Crystal, Symmetry, Case, Method, Remark, Result, observed
orthorhombic Cs2MnFeS4, "Imm2, no. 44", -, optB88-vdW, not the ground state, largest spin moment on one atom 2.219 μB, -
MgCrBO4, Ccc2, -, DFT (r2SCAN), -, largest spin moment on one atom 2.750 μB, -
trigonal Sc5NiN6, "P-3m1, no. 164", -, DFT-PBE, -, largest spin moment on one atom 0.625 μB, -
HfVO4, P-4m2, -, PBE+U, -, largest spin moment on one atom 0.912 μB, -
LiFeP2O7, P21, spins ferromagnetic, hybrid DFT (HSE06), -, largest spin moment on one atom 4.306 μB, "LiFeP2O7 (P21): ordered moment = 4.6 μB (for Fe, at 1.5 K)"
Mn2Ni2OF6, Fd-3m, -, PBE+U, -, largest spin moment on one atom 4.680 μB, -
alpha-iron(III) oxide, -, -, WC, "doubtful: the run may have ended in a false, metastable or unconverged electronic or spin state", largest spin moment on one atom 3.487 μB, "ordered moment = 5 μB (α, corundum, for Fe, approximate, neutron diffraction)"
1T-VCl2, P-3m1, -, DFT-PBEsol, not the ground state, largest spin moment on one atom 2.501 μB, -
monoclinic Mn2Co3NiO6, "C2/m, no. 12", -, PBE+U, -, largest spin moment on one atom 4.060 μB, -
manganese phosphorus trisulfide, -, "sheet, in-plane strain: -1.5%, biaxial", DFT-PBE, -, "largest spin moment on one atom 4.196 μB; energy relative to the unstrained cell 4.369 meV/atom; mean in-plane stress, positive in tension -1.293 N/m", -
orthorhombic barium nickel fluoride, "Cmc21, no. 36", -, DFT (r2SCAN), -, largest spin moment on one atom 1.740 μB, "ordered moment = 2 μB (for Ni, approximate; moments along b axis)"
triclinic HgV2P4O14, "P-1, no. 2", -, AM05, -, largest spin moment on one atom 1.474 μB, -
Sr2TiRuO6, P4/mmm, +2.4% biaxial strain in the (001) plane, DFT (LDA), doubtful, largest spin moment on one atom 0.020 μB, -
Na5MnO5, C2/c, spins ferromagnetic, DFT-PBE, -, largest spin moment on one atom 1.569 μB, -
monoclinic V4HgO10, "C2/m, no. 12", -, DFT (r2SCAN), -, largest spin moment on one atom 0.780 μB, -
tetragonal Cu2NiF6, "P42/mnm, no. 136", -, PBE+U, -, largest spin moment on one atom 1.830 μB, -